At the WC level, the BeZnTe2(110) surface (I-42d, tetragonal) (film thickness 10.3 Å) shows a computed minimum vertical band gap of 2.178 eV.
According to HSE, the Ag2ZrCl6(10-11) surface (R-3, rhombohedral) (film thickness 10.9 Å) has a computed minimum vertical band gap of 3.824 eV.
According to HSE06+D3, an atomically thin sheet of Al2B4N5P (R3, rhombohedral) (thickness of 2 layers) has a computed minimum vertical band gap of 2.032 eV.
According to HSE, the KBS2(11-20) surface (R-3c, rhombohedral) (film thickness 7.8 Å) has a computed minimum vertical band gap of 3.924 eV.
Experimentally, bulk Ca2V2O7 (P-1) has a band gap of 2.67 eV (powder, UV-visible absorption edge). At the GGA-PBEsol level, the Ca2V2O7(110) surface (C2/m, monoclinic) (film thickness 11.2 Å) shows a computed minimum vertical band gap of 3.240 eV.
According to GGA-PBEsol, the Al2B2P3As(11-20) surface (P3m1, trigonal) (film thickness 8.8 Å) has a computed minimum vertical band gap of 0.876 eV.
According to HSE03, the (11-20) surface of Cs5CuSb2 (R-3m) (15.9 Å film) has a computed minimum vertical band gap of 0.553 eV.
Experimentally, MgMoO4 (C2/m) has an optical gap of 4.97 eV (the energy at which the edge's Urbach tails converge, from 100 to 500 K, by optical absorption, on a single crystal). At the HISS level, the wolframite-type MgMoO4(010) surface (film thickness 17.1 Å) shows a computed minimum vertical band gap of 4.910 eV.
According to HSE, the Cu2HgGeS3Se(010) surface (Cm, monoclinic) (film thickness 7.8 Å) has a computed minimum vertical band gap of 2.063 eV.
According to WC, LiZrPtGa (F-43m, cubic) has a computed minimum vertical band gap of 1.709 eV.
At the HSE level, the Cd3ZnS3Te(11-20) surface (P3m1, trigonal) (film thickness 4.1 Å) shows a computed minimum vertical band gap of 3.411 eV.
At the HSE level, the LaHS2(100) surface (P21/m, monoclinic) (film thickness 15.6 Å) shows a computed minimum vertical band gap of 3.694 eV.
At the r²SCAN level, the CdAl4As4Se(11-20) surface (R3m, rhombohedral) (film thickness 6.1 Å) shows a computed minimum vertical band gap of 0.822 eV.
At the N12-SX level, an atomically thin sheet of ordered ReS1.5Se0.5 (P-1, triclinic) (thickness of 2 layers) shows a computed minimum vertical band gap of 1.762 eV.
At the HSEsol+SOC level, the AgBi2S3F(010) surface (P21/m, monoclinic) (film thickness 7.9 Å) shows a computed minimum vertical band gap of 1.740 eV.
At the HSE03+SOC level, the RbSr2TaO5(010) surface (Immm, orthorhombic) (film thickness 9.4 Å) shows a computed minimum vertical band gap of 2.343 eV.
According to HISS, the ordered Sn0.25Si0.25Ge0.5(010) surface (Pmc21, orthorhombic) (hydrogen-terminated film, 14.2 Å thick) has a computed minimum vertical band gap of 1.189 eV.
According to r²SCAN, the CaLaAsSe(11-20) surface (R3m, rhombohedral) (film thickness 8.6 Å) has a computed minimum vertical band gap of 1.371 eV.
At the N12-SX level, RbTlI2 (R-3m) shows a computed minimum vertical band gap of 3.885 eV.
At the HSE level, the YCu3P2(11-20) surface (P-3m1, trigonal) (film thickness 3.9 Å) shows a computed minimum vertical band gap of 1.269 eV.
According to HISS, the B3N2P(100) surface (I-4m2, tetragonal) (film thickness 8.3 Å) has a computed minimum vertical band gap of 2.670 eV.
At the HISS level, the (001) surface of Cs2AgCl (Cmcm) (4.9 Å film) shows a computed minimum vertical band gap of 1.205 eV.
According to N12, the wolframite-type InVO4(001) surface (P2/c, monoclinic) (film thickness 7.4 Å) has a computed minimum vertical band gap of 1.702 eV.
At the GGA-PBEsol level, the (001) surface of RbHgSbSe3 (P21/c) (4.2 Å film) shows a computed minimum vertical band gap of 1.193 eV.